Calculated properties

tetragonal La2Co2O3Se2 (I4/mmm), alternating spin-up and spin-down (101) planes | DFT-PBEsol | magnetic moment per atom: 0.00 μB per atom
FeTe2 (P63/mmc) | DFT-r2SCAN | magnetic moment per atom: 0.72 μB per atom
rhombohedral Ni-Fe compound NiFe (R-3m), +1.5% (0001) biaxial strain, out-of-plane dimension fixed | DFT-r2SCAN | magnetic moment per atom: 1.76 μB per atom [observed: unstrained Fe0.5Ni0.5 (alloy, Fm-3m): saturation moment per atom 1.69 μB (experimental value quoted from Swartzendruber et al.)]
HfVTi2O8 (Cmmm), on the lattice of HfNbTi2O8 | DFT-PBE | magnetic moment per atom: 0.08 μB per atom
KFeSn3O8 (Cm) | DFT-r2SCAN | magnetic moment per atom: 0.00 μB per atom
orthorhombic TiTaO4 (titanium tantalum oxide) (Pmn21), (100) plane strained biaxially by +1% | DFT-PBE | magnetic moment per atom: 0.08 μB per atom
tetragonal Fe-Pd-Co compound FePdCo2 (P4/mmm) | DFT (LDA) | magnetic moment per atom: 1.56 μB per atom
trigonal MgCuZnO3 (magnesium copper zinc oxide) (P3m1), cell parameters taken from MgCdZnO3 | DFT-PBEsol | magnetic moment per atom: 0.12 μB per atom
Fe3Co3Si2 (R3m) | DFT-PBEsol | magnetic moment per atom: 1.31 μB per atom [observed: Fe1.5Co1.5Si (alloy, Fm-3m): saturation moment per atom 1.405 μB (1.8 K, SQUID magnetometry)]
NiTeO4 (P21/c) | PBE+U | magnetic moment per atom: 0.00 μB per atom
hexagonal V2WMoS8 (vanadium tungsten molybdenum sulfide) (P-6m2), (0001) plane strained biaxially by +0.75% | DFT (LDA) | magnetic moment per atom: 0.00 μB per atom
orthorhombic Fe-Co compound Fe3Co (Cmmm), -0.75% [001] uniaxial strain | DFT (LDA) | magnetic moment per atom: 1.95 μB per atom [observed: unstrained Fe0.75Co0.25 (alloy, Im-3m): saturation moment per atom 2.45 μB (magnetization)]
orthorhombic MoCrO4 (molybdenum chromium oxide) (Cmmm) | DFT-PBEsol | magnetic moment per atom: 0.00 μB per atom
trigonal Mn2Ni2Nb2O9 (manganese nickel niobium oxide) (P-3c1) | DFT-r2SCAN | magnetic moment per atom: 0.00 μB per atom
calcium-ferrite-type NaCr2O4 | PBE+U | magnetic moment per atom: 0.71 μB per atom
orthorhombic Fe-Co-Pt-Ni compound Fe4CoPt2Ni (Amm2), [001]–[010] shear strain: +5.4% | DFT-PBEsol | magnetic moment per atom: 1.68 μB per atom
hexagonal Ru-Co-Cu compound RuCo5Cu (P-6m2), [0001]–[1-100] shear strain: +2.4% | DFT-PBE | magnetic moment per atom: 1.05 μB per atom
Cs3CrF7 (P4/mbm) | PBE+U | magnetic moment per atom: 0.18 μB per atom
tetragonal Fe-Pt-Pd compound Fe2Pt3Pd3 (P4mm) | DFT-r2SCAN | magnetic moment per atom: 1.15 μB per atom
rhombohedral Ta-Mo-Ru-Co compound Ta4Mo2RuCo (R-3m), (0001) plane strained biaxially by +1% | DFT-PBE | magnetic moment per atom: 0.14 μB per atom
trigonal VPtS2Se2 (P-3m1), (0001) plane strained biaxially by +1.6% | vdW-DF-cx | magnetic moment per atom: 0.20 μB per atom
CoAl (R-3m), +1.5% uniaxial strain along [11-20] | DFT-PBEsol | magnetic moment per atom: 0.31 μB per atom
CrAs (Pnma) | DFT-PBE | magnetic moment per atom: 1.22 μB per atom [observed: CrAs (zincblende, F-43m): saturation moment per atom 1.5 μB (film, 300 K, epitaxial on GaAs(001), field in plane, SQUID magnetometry)]
cubic Ru-Fe-Ni-Al compound RuFeNiAl (F-43m) | DFT-PBEsol | magnetic moment per atom: 1.01 μB per atom